Within HSE06, 1T-TiS2 (+1% biaxial strain in the (0001) plane) is found to have a computed minimum vertical band gap of 1.113 eV.

Within HSE06@PBE, Ge8 S1 Se7 [Pm, monoclinic] (-2.4% uniaxial strain along [010]) is found to have a computed minimum vertical band gap of 1.333 eV.

Within PBE+D3(BJ), Br2 Cl2 Na1 Sb1 [Pm, monoclinic] (+2% biaxial strain in the (100) plane) is found to have a computed minimum vertical band gap of 2.108 eV.

cristobalite-type AlPO4 [I-4, tetragonal] was studied in HSEsol, where its computed minimum vertical band gap equals 7.448 eV.

Within r²SCAN+rVV10, Ba1 O2 S1 Ti1 [P4/mmm, tetragonal] is found to have a computed minimum vertical band gap of 1.157 eV.

Within PBE, Sr2Hf7O16 [R-3] (-0.75% biaxial strain in the (0001) plane) is found to have a computed minimum vertical band gap of 4.664 eV.

Within HSE06@PBE, GeSi2N4 [Cc] (-1.6% uniaxial strain along [010]) is found to have a computed minimum vertical band gap of 4.946 eV.

Al3 B1 N4 [Cm, monoclinic] was studied in LDA, where its computed minimum vertical band gap equals 3.587 eV.

W2Mo2S5Se3 [Pm] (+1.2% uniaxial strain along [100]) was studied in HSE06@PBE, where its computed minimum vertical band gap equals 1.743 eV.

Within PBE+D3(BJ), KLiH2S2 [P-4m2] (at 4 GPa) is found to have a computed minimum vertical band gap of 3.270 eV.

wurtzite CdTe [P63mc, hexagonal] was studied in HSE03, where its computed minimum vertical band gap equals 1.399 eV. In the lab, CdTe (P63mc) shows a band gap of 1.47 eV (film, UV-Vis absorption).

Within PBE, Cl3 Cs2 I3 Pt1 [R3m, rhombohedral] is found to have a computed minimum vertical band gap of 1.251 eV.